1. InAlPSb (space group Pmm2): PBEsol on HSE06 bands + spin-orbit coupling directionally averaged electron mobility at room temperature 1511 cm2/V·s, mean electron mobility in the plane of strain at room temperature 1537 cm2/V·s, electron mobility perpendicular to the strained plane at room temperature 1460 cm2/V·s, directionally averaged hole mobility at room temperature 484.4 cm2/V·s, hole mobility at room temperature averaged over directions in the strained plane 574.8 cm2/V·s, hole mobility μ_h normal to the plane of strain at room temperature 303.5 cm2/V·s
2. Cs2AgBiCl6 double perovskite, (001) in-plane biaxial strain of -0.8%: PBEsol static dielectric constant 13.3
3. orthorhombic Zn2TiO4 (space group Imma): HISS cell volume per atom 10.7 Å3/atom; vs measured: Zn2TiO4 (P4322): volume = 10.81 Å³/atom (diffraction)
4. rhombohedral GeMoTe3 (space group R-3): rVV10 enthalpy of formation 0.06 eV atom⁻¹
5. monoclinic Y2C3N6 (space group C2/m): vdW-DF-C09 cell volume per atom 12.5 Å3/atom
6. Ti2TaAl3 (space group P-3m1): r2SCAN cell volume per atom 16.3 Å3/atom
7. Nb2NiSi2 (space group P4/mbm): PBEsol D(E) averaged from about 0.2 eV below to about 0.2 eV above E_F 0.581 states/eV per atom, Hill shear modulus 100.6 GPa, VRH-averaged elastic modulus E 259.2 GPa, elastic modulus C11 308.5 GPa, elastic modulus C12 120.1 GPa, elastic modulus C13 179.4 GPa
8. rhombohedral BaMoF6 (space group R-3m): r2SCAN enthalpy of formation -3.31 eV atom⁻¹
9. cubic La3AlO (space group Pm-3m), applied [110]–[001] shear of +1.12%: PET-MAD-S 1.6 (machine-learned potential) lowest q = 0 optical phonon frequency ν_opt (minus sign if imaginary) 70.89 cm^-1
10. monoclinic SnPbGe3Si3 (space group Pm), (001) in-plane biaxial strain of -2%: r2SCAN cell volume per atom 24.2 Å3/atom
11. monoclinic LaAuSO2 (space group P2_1): SCAN theoretical band gap 1.54 eV
12. rhombohedral Sc2InO (space group R-3m): r2SCAN+D3(BJ)-ATM in-plane ρλ product 14.42 10⁻¹⁶ Ω m², bulk resistivity × MFP, c direction 64.90 10⁻¹⁶ Ω m²